{"formula": "PdKCsH₂", "sg": "#107", "xc": "r2SCAN", "lattice constant a [Å]": 4.311, "lattice constant c [Å]": 13.21, "density [g/cm³]": 3.795, "mean distance to the nearest neighbour [Å]": 2.221}
{"formula": "SiGe", "sg": "P3m1", "xc": "M05-2X", "calculated smallest direct gap [eV]": 3.155}
{"formula": "Bi₃In₄Sb", "sg": "#215", "xc": "PBEsol", "transverse speed of sound in a polycrystal [km/s]": 1.503, "elastic Debye temperature [K]": 150.2}
{"formula": "CSe2", "sg": "C2221", "xc": "PBEsol", "remark": "without LO-TO splitting", "top optical phonon [cm-1]": 656}
{"formula": "Au₂Te₂Se", "sg": "#12", "xc": "r2SCAN", "elastic Debye temperature [K]": 187.2}
{"formula": "CdZr₄Sc", "sg": "#65", "xc": "r2SCAN", "remark": "doubtful: it relaxed to a cell whose proportions differ from the given one's by over 8%", "density of states within about 0.2 eV of the Fermi level [states/eV per atom]": 0.998, "shear modulus (Hill average) [GPa]": 30.63, "Young's modulus (Hill average) [GPa]": 81.25, "Poisson's ratio (Hill average)": 0.326, "longitudinal speed of sound in a polycrystal [km/s]": 4.342, "transverse speed of sound in a polycrystal [km/s]": 2.204}
{"formula": "TiSrO₃", "sg": "#148", "case": "-1.5% biaxial strain in the (10-10) plane", "xc": "HISS", "calculated smallest direct gap [eV]": 6.167, "expt.": "unstrained TiSrO3 (perovskite, Pm-3m): smallest direct gap = 3.75 eV (ellipsometry)"}
{"formula": "Ag₃BaGe", "sg": "#107", "xc": "PBEsol", "volume [Å³/atom]": 23.0}
{"formula": "W₂TaZrSi₂", "sg": "#42", "xc": "PET-OMat-S (machine-learned potential)", "volume [Å³/atom]": 15.9}
{"formula": "Sc4Ga5Si3", "sg": "Cm", "xc": "PBEsol", "density of states within about 0.4 eV of the Fermi level [states/eV per atom]": 0.560, "highest zone-centre vibration of the computed cell [cm⁻¹]": 326.5}
{"formula": "HfCdAg₂Se₂Te₂", "sg": "#42", "xc": "BEEF-vdW", "volume [Å³/atom]": 32.3}
{"formula": "SrO₂", "sg": "#15", "case": "at 2.5 GPa", "xc": "HSE06+BSE", "binding energy of the lowest direct exciton [eV]": 2.444, "energy of the lowest bright exciton [eV]": 4.782, "refractive index at 589 nm with excitons": 1.869}
{"formula": "Ta2Ru", "sg": "P4/mmm", "xc": "HSE06", "lowest optical phonon at the zone centre (negative if imaginary) [cm⁻¹]": 81.76}
{"formula": "AlHgTeBr", "sg": "#156", "xc": "MACE-MPA-0 (machine-learned potential)", "remark": "doubtful: it relaxed to a cell whose proportions differ from the given one's by over 8%", "volume [Å³/atom]": 39.4}
{"formula": "AlHg₂AgO₄", "sg": "#121", "xc": "r²SCAN+rVV10", "energy of formation [eV/atom]": -1.15}
{"formula": "KVOBr3Cl", "sg": "P1", "xc": "DSH", "calculated smallest direct gap [eV]": 3.594}